Calculated properties

We ran HSE on InY2Pd3 (P4/mmm) and found that its calculated band gap E<sub>g</sub> is 0.00 eV.
We ran r²SCAN on intermetallic CoPd<sub>4</sub>Zn (No. 123) (under 6 GPa pressure) (remark: doubtful: the cell isn't fully relaxed) and found that its calculated band gap E<sub>g</sub> is 0.00 eV.
We ran HSE06@PBE on TaCaNO2 (P4/mmm, no. 123) and found that its calculated band gap E<sub>g</sub> is 1.87 eV. Experiment gives TaCaNO2 (orthorhombic perovskite, Pnma) a band gap of 2.4 eV (powder, diffuse reflectance).
We ran ωB97X on C<sub>4</sub>H<sub>12</sub>F<sub>4</sub>O<sub>2</sub>Se<sub>2</sub>Sn<sub>2</sub> (No. 2) (+2.4% [100] uniaxial strain) and found that its calculated band gap E<sub>g</sub> is 9.22 eV.
We ran HISS on Rb<sub>2</sub>I<sub>3</sub>BrF<sub>2</sub> (No. 107) (keeping the Cs<sub>2</sub>I<sub>3</sub>BrF<sub>2</sub> lattice) and found that its calculated band gap E<sub>g</sub> is 2.95 eV.
We ran WC on ScHf<sub>3</sub>C<sub>2</sub>Se<sub>2</sub> (No. 156) (keeping the ScHf<sub>3</sub>C<sub>2</sub>S<sub>2</sub> lattice) and found that its calculated band gap E<sub>g</sub> is 0.00 eV.
We ran HSE on cotunnite-type lead(II) fluoride and found that its calculated band gap E<sub>g</sub> is 5.69 eV. In experiments on PbF2 (phase not stated), the band gap is 5.8 eV (300 K).
We ran HSE on La<sub>4</sub>H<sub>11</sub>F (No. 8) and found that its calculated band gap E<sub>g</sub> is 1.77 eV.
We ran r2SCANh on Pb<sub>2</sub>Cd<sub>6</sub>Se<sub>7</sub>S (No. 8) (keeping the Pb<sub>2</sub>Sn<sub>6</sub>Se<sub>7</sub>S lattice) and found that its calculated band gap E<sub>g</sub> is 1.46 eV.
When intermetallic CrAl<sub>3</sub> (No. 139) (uniaxial ε_[001] = +2%, ε<sub>⊥</sub> = 0) is calculated with HSE (remark: not the ground state), the calculated band gap E<sub>g</sub> is 0.00 eV.
We ran HSE on calcium lanthanum yttrium oxide (Ca<sub>2</sub>La<sub>3</sub>YO<sub>8</sub>) (No. 38) and found that its calculated band gap E<sub>g</sub> is 3.98 eV.
We ran N12 on intermetallic Fe<sub>3</sub>Co<sub>3</sub>Pt<sub>2</sub> (No. 69) and found that its calculated band gap E<sub>g</sub> is 0.00 eV.
When magnesium cadmium mercury telluride (MgCd<sub>2</sub>HgTe<sub>4</sub>) (No. 156) is calculated with PBE0, the calculated band gap E<sub>g</sub> is 1.77 eV.
When Pt5Se9Te (Cm) (-1.2% uniaxial strain along [001]) is calculated with r2SCAN+D3(BJ), the calculated band gap E<sub>g</sub> is 0.00 eV.
When V6PdPt (Pm-3) is calculated with HSE, the calculated band gap E<sub>g</sub> is 0.00 eV.
We ran HSE on intermetallic Ti<sub>2</sub>Au<sub>2</sub>AlIn (No. 115) and found that its calculated band gap E<sub>g</sub> is 0.87 eV.